Simulation summary

At the HSE06 level, SrC2 in C2/m shows a theoretical direct gap Eg,dir of 4.005 eV.
At the optB88-vdW level, V7Co in Pm-3 (on the lattice of Ta7Co) shows an electronic DOS in a window of about ±0.2 eV centered on the Fermi energy of 1.800 states/eV per atom.
According to optPBE-vdW, Ag3AsO4 in R3c (-0.5% uniaxial strain along [11-20]) (remark: doubtful: the gap is so narrow that the bands may be crossed or inverted) has a theoretical direct gap Eg,dir of 0.237 eV. In experiments on unstrained Ag3AsO4 (P-43n), the band gap is 1.6 eV (powder).
According to r²SCAN, Mg2PdGaO6 in R3 has a ΔEf of -1.8 eV/atom.